DFT results

| Crystal | Symmetry | System | Functional | Remark | Result | experimental value |
|---|---|---|---|---|---|---|
| YSc2InN4 | I-4m2 | - | LDA | - | theoretical minimum direct energy gap 0.698 eV | - |
| Pb2Hg2SeTe3 | Cm | +2.4% uniaxial strain along [010] | PBE | - | theoretical minimum direct energy gap 0.541 eV | - |
| Ba2CrReO6 | Fm-3m | - | MACE-MPA-0 (machine-learned potential) | - | atomic volume 13 A^3/atom | - |
| CuPt-ordered InGaSb2 | - | -2% biaxial strain in the (11-20) plane | PBEsol | - | lattice constant c 21.50 angstrom; mass density 5.774 g/cm3; average nearest-neighbour interatomic distance 2.662 angstrom; shortest bond length from Sb to its first coordination sphere 2.616 angstrom; d_max from Sb to its first coordination shell 2.783 angstrom; perpendicular strain ε_⊥ along the (11-20) normal 1.502 % | - |
| Ti3Ta2Nb3C4 | P3m1 | +3.6% biaxial strain in the (0001) plane | PET-OMAD-S (machine-learned potential) | - | strain energy 39.53 meV/atom; ⟨σ_∥⟩ (tension positive) 12.62 GPa | - |
| HfSn2GeO8 | Imm2 | - | PBE+U | - | directional harmonic mean hole mass ⟨1/m_h*⟩⁻¹ 1.653 m_e | - |
| Li2TaNbO6 | P4/m | - | PBEsol | - | directional harmonic mean hole mass ⟨1/m_h*⟩⁻¹ 1.725 m_e | - |
| CrPO2S2 | Cmmm | - | MACE-MPA-0 (machine-learned potential) | doubtful: it relaxed to a cell whose proportions differ from the given one's by over 8% | Voigt–Reuss–Hill shear modulus 54.81 GPa; VRH Young's modulus 144.3 GPa | - |
| Li2NiW2O8 | P-1 | +1% biaxial strain in the (010) plane | mBJ | - | maximum atom-resolved spin moment 1.819 Bohr magnetons | unstrained Li2NiW2O8 (triclinic, P-1): ordered moment 1.8 μB (for Ni, 1.5 K, neutron powder diffraction) |
| TaNb2P3 | Cc | - | r²SCAN+rVV10 | doubtful: it includes the strain energy of another functional's geometry | formation energy per atom -1.1 eV/atom | - |
| MoPtNi | Imm2 | - | MACE-MPA-0 (machine-learned potential) | - | bulk modulus 282 GPa | - |
| CoPd | Pm-3m | - | PBEsol | - | atomic volume 13 A^3/atom | - |
| CuPt-ordered In2PAs | R3m | - | GFN1-xTB (tight binding) | - | atomic volume 27 A^3/atom | - |
| VNbO4 | Cmmm | - | PBEsol | - | net spin moment 0.3 μ_B/atom | - |
| InGaAlSb3 | P3m1 | +1.2% uniaxial strain along [11-20] | PBEsol | - | unit cell dimension a 4.434 angstrom; lattice constant c 10.83 angstrom; mass density 5.151 g/cm3; average nearest-neighbour interatomic distance 2.684 angstrom; shortest bond length from Sb to its first coordination sphere 2.644 angstrom; d_max from Sb to its first coordination shell 2.819 angstrom | - |
| SnPtS2Se2 | P2/m | - | r²SCAN+rVV10 | - | lowest zone-center optical phonon frequency (negative if imaginary) 96.71 cm-1 | - |
| CsMnBi | P4/nmm | - | HSE06 | - | theoretical energy band gap 1.1 eV | - |
| FeCoPtNi | Pmmm | - | revPBE | - | electronic DOS in a window of about ±0.2 eV centered on the Fermi energy 0.659 states/eV per atom; mean magnitude of the group velocity on the Fermi surface 3.750 10⁵ m/s; spin polarization near E_F -44.78 %; maximum atom-resolved spin moment 2.928 Bohr magnetons | - |
| TiSnS4 | P2/m | on the lattice of HfSnS4 | r²SCAN+rVV10 | - | lowest zone-center optical phonon frequency (negative if imaginary) -109.0 cm-1 | - |
| Si4C3Ge | R3m | - | PET-OMat-S (machine-learned potential) | doubtful: it includes the strain energy of another functional's geometry | formation energy per atom 0.0 eV/atom | - |
| 4H-SiC | - | +1.5% biaxial strain in the (0001) plane | PET-OMAD-S+D3(BJ) (machine-learned potential) | - | atomic volume 10 A^3/atom | unstrained SiC (R3m): volume 10.36 Å³/atom (diffraction) |
| NbTi2Si2Ge | P2/m | +4.5% biaxial strain in the (001) plane | r2SCAN | - | unit cell dimension a 3.083 angstrom; lattice parameter b 3.878 angstrom; lattice constant c 8.246 angstrom; mass density 5.367 g/cm3; average nearest-neighbour interatomic distance 2.619 angstrom; shortest bond length from Si to its first coordination sphere 2.597 angstrom | - |
| TaMoSe4 | - | two-dimensional crystal, +3% uniaxial strain in its plane, at right angles to a shortest lattice vector, other dimensions held | PBE | - | average nearest-neighbour interatomic distance 2.579 angstrom; z_max − z_min of the atomic positions 3.320 angstrom; shortest bond length from Se to its first coordination sphere 2.566 angstrom; d_max from Se to its first coordination shell 2.625 angstrom | - |
| Al2Cu | I4/mmm | at 9 GPa | PBEsol | without LO-TO splitting | highest phonon wavenumber at q = 0 (without LO–TO splitting) 322 cm-1 | - |